When a sheet of CdZnI4 is calculated with PBE+U, the electron affinity is 3.86 eV. When Ge$_{2}$As$_{2}$Te$_{5}$ (P$\bar{3}$m1) ([11$\bar{2}$0] axis strained uniaxially by +1.5%) is calculated with rev-vdW-DF2, the lattice constant a is 4.157 Å, the lattice constant c is 16.57 Å, the mass density is 6.198 g/cm3, the mean nearest-neighbor separation is 2.914 Å, the minimum distance from Ge to its nearest neighbors is 2.957 Å and the maximum first-shell Ge–neighbour separation r$_{max}$ is 2.993 Å. In the lab, unstrained Ge2As2Te5 (trigonal, P-3m1) shows a = 4.084, c = 17.01 Å and a density of 6.3 g/cm³ (X-ray density). When CaSc$_{2}$Si$_{2}$O$_{8}$ (P$\bar{3}$c1) (biaxially strained by -0.8% in the (0001) plane) is calculated with rigid-ion Morse (force field), the strain energy E$_{s}$ is 1.009 meV atom⁻¹ and the average in-plane stress (tensile positive) is -1.374 GPa. We ran PET-MAD-S 1.6 (machine-learned potential) on Ga$_{3}$Al$_{5}$As$_{8}$ (P3m1) (biaxially strained by +2.4% in the (11$\bar{2}$0) plane) and found that its mean atomic volume is 23.7 Å³/atom. When double perovskite Ba$_{2}$ZnMoO$_{6}$ is calculated with GGA-PBE (remark: without LO-TO splitting), the maximum zone-center phonon frequency (no LO-TO splitting) is 738 1/cm. As measured, it has a highest zone-centre phonon of 785 cm⁻¹ (powder, Raman). When Zr2S3Se (P-3m1) is calculated with DFT-LDA, the calculated E$_{g}$ (direct) is 0.894 eV. When HfNbTi2O8 (Cmm2) is calculated with GGA-PBEsol (remark: doubtful: the average over energy may be far from the value at the Fermi level itself, and can even change the other way), the DOS within ~0.4 eV of E$_{F}$ is 0.346 states/eV per atom and the spin polarisation near the Fermi level is 37.95 %. We ran SevenNet-0+D3(BJ) (machine-learned potential) on BaSrHfZrO$_{6}$ (P4$_{2}$/mmc) and found that its mean atomic volume is 14.6 Å³/atom. When MgScSe$_{2}$I (P2/m) (in the MgAlSe$_{2}$I lattice) is calculated with GGA-PBEsol, the calculated E$_{g}$ (direct) is 0.961 eV. When ScAu$_{2}$P$_{2}$As (P$\bar{6}$m2) is calculated with PBE+D3(BJ), the formation enthalpy is -0.14 eV atom⁻¹. We ran GGA-PBEsol on Y3Ge6N11 (P4bm) (+1.5% biaxial strain in the (001) plane) and found that its out-of-plane strain ε$_{⊥}$ for the (001) orientation is -0.260 %. We ran SCAN on SnGe$_{3}$Se$_{4}$ (Cmmm) and found that its calculated bandgap energy is 0.00 eV. When cadmium oxyorthosilicate (P4/nmm) is calculated with GGA-PBE, the lattice constant a is 6.924 Å, the lattice constant c is 5.075 Å, the mass density is 6.079 g/cm3 and the mean nearest-neighbor separation is 1.921 Å. As measured, it has a = 6.835, c = 4.954 Å (X-ray diffraction). We ran SevenNet-l3i5 (machine-learned potential) on B11 TiCu (under uniaxial strain of +1.6% in the [100] direction, other dimensions fixed) and found that its strain energy E$_{s}$ is 1.894 meV atom⁻¹ and its σ (uniaxial, tension positive) is 2.612 GPa. We ran GGA-PBEsol on Sc$_{2}$AlBiO$_{6}$ (R3) (R3-type order, 88% pairs of dissimilar atoms) and found that its formation enthalpy is -2.84 eV atom⁻¹. When Zr$_{2}$TiN$_{3}$ (C2/m) is calculated with r2SCAN meta-GGA, the DOS within ~0.4 eV of E$_{F}$ is 0.347 states/eV per atom. When SrDy$_{2}$MnS$_{5}$ (I4/mcm) is calculated with GGA-PBE (remark: 4f levels left out), the calculated E$_{g}$ sampled on the k-grid (possibly larger than the full-zone gap, set to 0 when less than 0.1 eV) is 1.02 eV. When KCrAs$_{2}$S$_{7}$ (C2) (biaxially strained by +0.8% in the (001) plane) is calculated with GGA-PBEsol, the maximum first-shell S–neighbour separation r$_{max}$ is 2.391 Å and the out-of-plane strain ε$_{⊥}$ for the (001) orientation is -0.502 %. When In$_{2}$Ga$_{3}$Sb$_{3}$N$_{8}$ (Pm) is calculated with r2SCAN meta-GGA, the mean atomic volume is 15.0 Å³/atom. We ran GGA-PBE on Sn$_{3}$GeO$_{8}$ (P3m1) and found that its CBM effective mass is 0.25 m_0. We ran DFT-LDA on HfMo$_{3}$N$_{4}$ (C2/m) and found that its calculated bandgap energy is 0.00 eV. When ScYSi$_{2}$O$_{7}$ (C2) is calculated with SevenNet-l3i5 (machine-learned potential), the mean atomic volume is 12.5 Å³/atom. We ran GGA-PBE on SnGe5Si2 (P3m1) and found that its DOS within ~0.2 eV of E$_{F}$ is 0.074 states/eV per atom. We ran r2SCAN meta-GGA on In2GaPAs2 (P3m1) (remark: without LO-TO splitting) and found that its maximum zone-center phonon frequency (no LO-TO splitting) is 356 1/cm. We ran GGA-PBEsol on BaSrNF (R3m) and found that its formation enthalpy is -1.85 eV atom⁻¹. When a nanosheet of InGaSe$_{2}$ is calculated with HSE06@PBE (remark: doubtful), the electron affinity is 3.84 eV. We ran PET-MAD-S 1.6 (machine-learned potential) on Be$_{3}$La$_{2}$Sb$_{4}$ (P$\bar{6}$m2) and found that its G$_{H}$ is 20.85 GPa, its Hill Young's modulus E$_{H}$ is 54.65 GPa, its c$_{11}$ is 88.54 GPa, its c$_{12}$ is 46.02 GPa, its c$_{13}$ is 21.44 GPa and its c$_{33}$ is 82.60 GPa. We ran GGA-PBEsol on zinc-blende gallium(III) phosphide ([110] axis strained uniaxially by -1%) and found that its wavenumber of the lowest-lying optical phonon at the Brillouin zone centre (negative if imaginary) is 356.9 1/cm. We ran PBE+D3(BJ) on Sn3S4Se2 (P3m1) and found that its orientationally averaged effective hole mass (harmonic average) is 0.682 m_0 and its energy relative to the P$\bar{3}$m1 ordering with 17% unlike pairs is 2.143 meV atom⁻¹. When Sb$_{2}$FeNiS$_{2}$ (Pm) is calculated with PET-OMat-S (machine-learned potential), the G$_{H}$ is 31.38 GPa, the Hill Young's modulus E$_{H}$ is 83.27 GPa, the Poisson's ratio ν$_{H}$ in the Hill approximation is 0.327, the polycrystalline longitudinal sound velocity is 4.294 km/s, the shear sound speed (polycrystalline) is 2.179 km/s and the Debye temperature from elastic constants is 279.1 K. We ran Stillinger-Weber (force field) on Zn$_{3}$HgSe$_{4}$ (Pm) (biaxially strained by -0.5% in the (010) plane) and found that its mean atomic volume is 23.9 Å³/atom. We ran GGA-PBEsol on FePtNi2 (Pmmm) and found that its calculated bandgap energy is 0.00 eV.